Task: estimate the r2SCAN meta-GGA result for ordered Si₀.₅Ge₀.₁₂₅Sn₀.₃₇₅ (#8) (remark: without LO-TO splitting).
Answer: top optical phonon 418 cm-1

Q: What does HISS give for NiGe₃Se₂Te₂ (#8) (remark: doubtful: it relaxed to a cell whose proportions differ from the given one's by over 8%)?
A: The volume is 25 Å³/atom.

Task: estimate the r2SCAN meta-GGA result for rhombohedral lanthanum ferrite (at 2.5 GPa).
Answer: change in volume -1.638 %

Q: What does r2SCAN meta-GGA give for BeHg₂ZnTe₄ (#25)?
A: The volume is 30 Å³/atom.

Task: estimate the PET-MAD-S 1.6+D3(BJ) (machine-learned potential) result for Rb₂AuH₅ (#107).
Answer: lowest optical phonon at the zone centre (negative if imaginary) 74.49 cm⁻¹

Task: estimate the HSE06 hybrid DFT result for RbNaMgCl₄ (#107).
Answer: calculated smallest direct gap 6.108 eV and hole mass (harmonic mean over directions) 2.171 m_e

Task: estimate the HSE06 hybrid DFT result for TaV2SiC4 (P3m1) (-1% biaxial strain in the (10-10) plane).
Answer: calculated band gap 0.0 eV

Task: estimate the r2SCAN meta-GGA result for RbNaZn₂P₂ (#164).
Answer: mean lattice thermal conductivity at 300 K 3.594 W/(m K), lattice thermal conductivity across the c axis at 300 K 4.857 W/(m K), lattice thermal conductivity along the c axis at 300 K 1.069 W/(m K) and mean lattice thermal conductivity at 300 K with a single isotope of each element 3.711 W/(m K)

Task: estimate the rev-vdW-DF2 result for CsRb2LaI6 (R3).
Answer: calculated smallest direct gap 3.604 eV

Task: estimate the HSE06 hybrid DFT result for InGaAl2P2Sb2 (P2).
Answer: volume 26 Å³/atom

Task: estimate the r2SCAN meta-GGA result for Al2B2As3P (Pm) (remark: doubtful).
Answer: mean electron mass 0.30 m_e

Task: estimate the PET-OMAD-S (machine-learned potential) result for In₂AlBi₃ (#8) (remark: without LO-TO splitting).
Answer: top optical phonon 181 cm-1

Task: estimate the DFT (PBEsol) result for ScPOTeSe₂ (#1) (remark: without LO-TO splitting).
Answer: top optical phonon 901 cm-1

Task: estimate the r²SCAN+D3(BJ)-ATM result for BaLuO6Br (P312) (at 6 GPa) (remark: without LO-TO splitting).
Answer: top optical phonon 672 cm-1

Task: estimate the DFT-LDA result for PtCu₂Al (#123) (on the lattice of NiCu2Al).
Answer: density of states within about 0.2 eV of the Fermi level 0.364 states/eV per atom and mean Fermi velocity 6.571 10⁵ m/s

Task: estimate the r2SCAN meta-GGA result for Al3P2As (I-4m2) (+2% biaxial strain in the (001) plane).
Answer: volume 22 Å³/atom

Task: estimate the DFT-LDA result for AlB2-type niobium diboride.
Answer: density of states within about 0.2 eV of the Fermi level 0.336 states/eV per atom, mean Fermi velocity 8.366 10⁵ m/s, shear modulus (Hill average) 229.4 GPa, Young's modulus (Hill average) 553.6 GPa, elastic constant C11 647.4 GPa and elastic constant C12 122.2 GPa
Experiment gives NbB2 (P6/mmm) a Young's modulus of 637 GPa (ε, AlB2 type).

Q: What does HSE06 hybrid DFT give for AgBS₂ (#122)?
A: The calculated band gap is 3.0 eV.

Task: estimate the AM05 result for In4N3Sb (Pm) (remark: doubtful: it includes the strain energy of another functional's geometry).
Answer: energy of formation 0.3 eV/atom

Task: estimate the HSE06+BSE result for pyrochlore lutetium titanate (at 1.5 GPa).
Answer: refractive index at 589 nm with excitons 2.428

Task: estimate the PET-OMat-S (machine-learned potential) result for BaPb₂S₃ (#71) (remark: without LO-TO splitting).
Answer: top optical phonon 212 cm-1

Task: estimate the r2SCAN meta-GGA result for Ti3C2N (I4/mmm).
Answer: volume 10 Å³/atom

Task: estimate the r²SCAN+D4 result for BaAuO₂ (#12).
Answer: static permittivity 15

Q: What does r2SCAN meta-GGA give for In₃P₂As (#8)?
A: The mean electron mass is 0.05 m_e.

Q: What does HSE06 hybrid DFT give for tin selenide (#156) (remark: doubtful)?
A: The calculated smallest direct gap is 1.646 eV.
Measurements on SnSe (orthorhombic (GeS-type, Pnma)) find a smallest direct gap of 1.07 eV (single crystal, 20 K, photoreflectance).

Q: What does HSE06 hybrid DFT give for SiCN₂ (#31) (+3% biaxial strain in the (001) plane)?
A: The calculated smallest direct gap is 3.113 eV.

Q: What does DFT (PBEsol) give for Al₄PAs₂Sb (#82) (remark: without LO-TO splitting)?
A: The top optical phonon is 390 cm-1.

Q: What does PET-OMat-S (machine-learned potential) give for IrPt₂Pd (#123)?
A: The volume is 15 Å³/atom.

Q: What does PET-MAD-S 1.6 (machine-learned potential) give for TaVSi₄ (#8)?
A: The energy of formation is -0.1 eV/atom.

Q: What does rVV10 give for TaGaSeCl₄ (#5) (-3% uniaxial strain along [100], other dimensions held) (remark: without LO-TO splitting)?
A: The top optical phonon is 350 cm-1.

Q: What does DFT (PBEsol) give for Al2CS (I-42d)?
A: The shear modulus (Hill average) is 66.64 GPa, the Young's modulus (Hill average) is 168.0 GPa, the elastic constant C11 is 174.5 GPa, the elastic constant C12 is 85.40 GPa and the elastic constant C13 is 90.61 GPa.

Q: What does HSE06 hybrid DFT give for YSc2AlN4 (R-3m) (at 3 GPa)?
A: The lattice constant a is 3.165 Å, the lattice constant c is 30.86 Å, the density is 4.873 g/cm³, the mean distance to the nearest neighbour is 2.212 Å, the shortest distance from Al to its first shell of neighbours is 2.140 Å and the longest distance from Al to its first shell of neighbours is 2.140 Å.